{"compound": "orthorhombic PtSi", "method": "PET-OMat-S (machine-learned potential)", "volume [Å³ per atom]": 15, "experimental value": "volume 14.95 Å³/atom (diffraction)"}
{"compound": "Al4AuMn", "space_group": "I422", "method": "DFT-PBE", "volume [Å³ per atom]": 16}
{"compound": "NiSi2", "space_group": "Fm-3m", "method": "DFT-PBE", "volume [Å³ per atom]": 14, "experimental value": "volume 13.17 Å³/atom (diffraction)"}
{"compound": "Zn4SSe3", "space_group": "P-6m2", "method": "PET-OMat-S (machine-learned potential)", "volume [Å³ per atom]": 24}